palladium platinum germanide (PdPtGe2) [Pmn21]
functional: DFT (PBEsol)
avg. distance from Pd to its 10 NNs: 2.729 angstrom

Li3SbSe3 [R-3]
functional: DFT (PBE)
cell volume per atom: 24 Å^3/atom

AgPS3 [C2/m]
functional: DFT (PBE)
cell volume per atom: 25 Å^3/atom
expt.: volume 21.13 Å³/atom (diffraction)

SnSSe, isolated sheet
functional: DFT (PBEsol)
remark: doubtful
electron affinity (EA): 5.2 eV

Nb2CN [R-3m], Bi_Nb defect, 1-in-14 replacement
functional: r2SCAN meta-GGA
electronic density of states near the Fermi level (within about 0.4 eV): 0.298 states/eV per atom

MoAlB MAB phase [Cmcm], (001) surface, 6.2 Å film
functional: DFT (PBEsol)
electronic density of states near the Fermi level (within about 0.2 eV): 0.682 states/eV per atom

In3Al3SbP2As3 [P31m]
functional: r2SCAN meta-GGA
hole effective mass m_h* harmonically averaged over directions: 0.220 mₑ
Voigt–Reuss–Hill shear modulus: 35.04 GPa
E_VRH: 89.42 GPa
highest Γ-point phonon frequency of the simulation cell: 391.8 cm⁻¹
Voigt-Reuss-Hill Poisson ratio ν_VRH: 0.276
theoretical Vickers hardness (H_v, empirical model): 5.291 GPa

Y2Sc2AlN5 [R3m]
functional: DFT-LDA
theoretical occupied-unoccupied gap: 0.015 eV

Ti4CN3 [P-3m1], neutral N vacancy (site 2 of 2), 32-atom cell
functional: RPBE
electronic density of states near the Fermi level (within about 0.4 eV): 0.312 states/eV per atom

lithium scandium bismuth sulfide (Li2ScBiS4) [C2/m], (010) face, d_slab = 7.6 Å
functional: DFT (PBE)
ionization energy: 5.6 eV

hafnium tin platinum selenide (HfSnPtSe6) [P3m1], neutral V_Hf defect, supercell size: 36 atoms, reference: pure elements
functional: r2SCAN meta-GGA
remark: doubtful: it includes the strain energy of another functional's geometry
formation energy E_f: 7.4 eV

K6Si2O7 [P21/c], Cl_O defect (site 3 of 4), 1-in-14 replacement
functional: SevenNet-l3i5+D3(BJ) (machine-learned potential)
substitution energy E_sub: 1.6 eV